compound & space group & case & functional & result & experiment \\
\hline
A15 AuTa3 & - & biaxially strained by -1% in the (111) plane & PET-OMat-S (machine-learned potential) & volume per atom 17.9 Å³ per atom & unstrained AuTa3 (Pm-3n): volume 17.78 Å³/atom (diffraction) \\
Bi2Ge3O9 & P63/m & biaxially strained by +1% in the (0001) plane & PET-OMat-S+D3(BJ) (machine-learned potential) & E_strained − E_unstrained 0.940 meV atom⁻¹; average in-plane stress (σxx + σyy)/2 (tensile > 0) 0.976 GPa & - \\